First-principles data

Formula, Symmetry, System, Theory, V/N [Å^3/atom], measured
cubic Cu₃CrSe₄, P4̄3m, -, DFT (PBEsol), 21.0, -
tetragonal Al₂In₂P₃As, P4̄m2, -, r2SCAN meta-GGA, 23.6, -
trigonal Zn₂Co, P3̄m1, -, PET-OMat-S (machine-learned potential), 13.1, -
rhombohedral Y₂Se₃, R3̄c, -, r2SCAN meta-GGA, 28.9, -
tetragonal SrNa₂SiO₄, I4̄2m, -, r2SCAN meta-GGA, 13.1, -
trigonal Nb₂Ta₂CN, P3̄m1, -, r2SCAN meta-GGA, 13.7, -
Li2RaSnSe4, I-42m, -, r2SCAN+D3(BJ), 27.7, -
tetragonal Al₂InBN₄, P4̄2m, -, DFT (PBEsol), 10.2, -
monoclinic ordered Ga₀.₂In₀.₈As, Cm, -, DFT-LDA, 26.5, -
tetragonal SnTiMg₂, P4/mmm, -, AM05, 19.5, -
monoclinic Hf₃S₅Se, Cm, -, rVV10, 23.3, -
orthorhombic BaS₂, Immm, under biaxial strain of +3.6% in the (010) plane, GAM, 33.0, unstrained BaS2 (C2/c): volume 29.04 Å³/atom (diffraction)